First-principles data

When LiCuCdGeS4 in Pc is calculated with r2SCAN, the mean atomic volume is 20.7 Å3/atom. We ran r2SCAN on TlBiS2 in C2/m and found that its mean atomic volume is 27.3 Å3/atom. Measurements on TlBiS2 (R-3m) find a volume of 26.59 Å³/atom (295 K, diffraction). When SrNd2Os3Si9 in Fmm2 is calculated with r2SCAN, the mean atomic volume is 18.1 Å3/atom. We ran PBEsol on Pd2RhTe2Se in Pnma and found that its mean atomic volume is 19.6 Å3/atom. When Ag in Fm-3m is calculated with r2SCAN, the mean atomic volume is 17.3 Å3/atom. In experiments on it, the volume is 17.05 Å³/atom (293 K, diffraction). We ran r2SCAN+rVV10 on Al2Te3 in P-3m1 and found that its mean atomic volume is 33.0 Å3/atom. We ran r2SCAN on Hf2HTe in P4/nmm and found that its mean atomic volume is 18.7 Å3/atom. We ran r2SCAN+rVV10 on MgAl4O2N4H2 in P-3m1 and found that its mean atomic volume is 9.7 Å3/atom. When Na2Si7As6 in C2/m is calculated with r2SCAN+rVV10, the mean atomic volume is 22.8 Å3/atom. When Cs3TiS3 in Cmce is calculated with r2SCAN, the mean atomic volume is 35.4 Å3/atom. We ran r2SCAN+rVV10 on AcCu3 in P-3 and found that its mean atomic volume is 20.8 Å3/atom. We ran r2SCAN on Co3NiSi4 in R3 and found that its mean atomic volume is 10.6 Å3/atom. We ran r2SCAN on AuVO4 in P4/n and found that its mean atomic volume is 15.8 Å3/atom. When KNiCu5AlAs2 in R3m is calculated with r2SCAN, the mean atomic volume is 15.9 Å3/atom. When MoReB in Fmmm is calculated with r2SCAN, the mean atomic volume is 11.8 Å3/atom. We ran r2SCAN+U on CuScTi10O22 in C2/m and found that its mean atomic volume is 11.9 Å3/atom. When Li2GaRhTi2O8 in P212121 is calculated with r2SCAN, the mean atomic volume is 10.2 Å3/atom. We ran r2SCAN+rVV10 on Rb2GaSb2 in Pnma and found that its mean atomic volume is 38.1 Å3/atom. In the lab, it shows a volume of 38.61 Å³/atom (diffraction). When Pb2AlTaO6 in Fm-3m is calculated with r2SCAN, the mean atomic volume is 12.1 Å3/atom. When Pt6Sb in P63/m is calculated with r2SCAN, the mean atomic volume is 16.1 Å3/atom. When V3W2Bi2 in I4/mmm is calculated with r2SCAN, the mean atomic volume is 19.1 Å3/atom. When Mg2CdS3 in I4/mmm is calculated with r2SCAN, the mean atomic volume is 18.6 Å3/atom. We ran r2SCAN on BaLa2NiS2 in P-3m1 and found that its mean atomic volume is 27.9 Å3/atom. We ran r2SCAN on YTiGe in P4/nmm and found that its mean atomic volume is 21.1 Å3/atom. In experiments on it, the volume is 20.85 Å³/atom (diffraction).